DFT results

Within DFT-r2SCAN, Ba3LaRuO6 (R-3c) (remark: the magnetic order is undecided) is found to have a maximum local magnetic moment of 0.64 Bohr magnetons, a net magnetization of 0.00 T and an energy advantage of parallel spin alignment over the best alternative arrangement of 0.0 meV per magnetic atom.
GaV2O4F (C2/m) was studied in r²SCAN+U, where its V/N equals 12.5 Å^3/atom.
Within r²SCAN+rVV10, KLaP2S6 (P21/c) is found to have a bulk modulus K of 29 GPa.
Within DFT-r2SCAN, Li3PbBi3Te7 (R3) is found to have an elastic shear modulus of 17 GPa and a modulus of elasticity of 42 GPa.
LaRu2RhB2 (Pmma) was studied in DFT-r2SCAN, where its elastic shear modulus equals 107 GPa and its modulus of elasticity equals 276 GPa.
Within r²SCAN+rVV10, Y4C3 (I-43d) is found to have a formation energy per atom of -0.41 eV per atom.
Within DFT-r2SCAN, a (3 3 1) slab of RhPdAl2 (Fm-3m) is found to have a work function φ of 4.68 eV.
In the lab, Th3N4 (R-3m) shows a band gap of 1.7 eV. In the lab, Th3N4 (rhombohedral, R-3m) shows a density of 10.5 g/cm³ (theoretical density). Th3N4 (I-43d) was studied in DFT-HSE06, where its computed Eg^dir equals 2.79 eV, its computed electronic band gap Eg with SOC included equals 2.36 eV, its theoretical density equals 11.36 g cm⁻³ and its decomposition energy (negative if stable) equals 111 meV atom⁻¹.
Within DFT-r2SCAN, Ca3Ta4Nb2O12 (Cmm2) is found to have a bulk modulus K of 173 GPa.
NiGe(BO3)2 (R-3) was studied in r²SCAN+U, where its V/N equals 8.6 Å^3/atom.
Rh3B2 (R-3c) was studied in DFT-r2SCAN, where its theoretical density equals 9.62 g cm⁻³, its decomposition energy (negative if stable) equals 42 meV atom⁻¹, its energy of cohesion equals 6.07 eV per atom and its total DOS at the Fermi energy equals 0.39 per eV per atom.
Within DFT-r2SCAN, LiSr6Ga6TaO18 (R-3) is found to have an elastic shear modulus of 28 GPa and a modulus of elasticity of 70 GPa.
Sr2HgS3 (I4/mmm) was studied in r²SCAN+rVV10, where its net magnetic moment μ equals 0.00 μB/atom.
BeSi2 (Cmcm) was studied in DFT-r2SCAN, where its formation energy per atom equals 0.35 eV per atom.
Mo3Re2Tc3 (R32) was studied in isotropic Eliashberg theory in r²SCAN, where its isotropic Eliashberg Tc (r2SCAN) equals 14.5 K.
Ti7SiO16 (R32) was studied in r²SCANh, of the electrons alone, at long wavelengths, where its birefringence equals 0.008 and its RI equals 2.507.